crystal  space group  theory  result  experimental value
rhombohedral BaRhCu2  R-3m  r2SCAN  resistivity times mean free path, ρλ (in the basal plane) 12.03 10⁻¹⁶ Ω m²; resistivity times mean free path, ρλ (along c) 52.57 10⁻¹⁶ Ω m²  -
Sc2SbSe  R-3m  r2SCAN  resistivity times mean free path, ρλ (in the basal plane) 16.03 10⁻¹⁶ Ω m²; resistivity times mean free path, ρλ (along c) 17.19 10⁻¹⁶ Ω m²  -
tetragonal SrPt3P  P4mm  PBEsol  resistivity times mean free path, ρλ (in the basal plane) 14.22 10⁻¹⁶ Ω m²; resistivity times mean free path, ρλ (along c) 9.696 10⁻¹⁶ Ω m²; Poisson's ratio (Hill average) 0.333; longitudinal speed of sound in a polycrystal 4.160 km/s; transverse speed of sound in a polycrystal 2.082 km/s; elastic Debye temperature 265.6 K  SrPt3P (tetragonal distorted antiperovskite (antipolar), P4/nmm): Debye temperature = 190 K (ceramic, calorimetric, specific heat in 9 T field)
tetragonal Nb3Ag2  I4/mmm  PBEsol  resistivity times mean free path, ρλ (in the basal plane) 9.762 10⁻¹⁶ Ω m²; resistivity times mean free path, ρλ (along c) 13.48 10⁻¹⁶ Ω m²; Poisson's ratio (Hill average) 0.329; longitudinal speed of sound in a polycrystal 5.099 km/s; transverse speed of sound in a polycrystal 2.575 km/s; elastic Debye temperature 333.0 K  -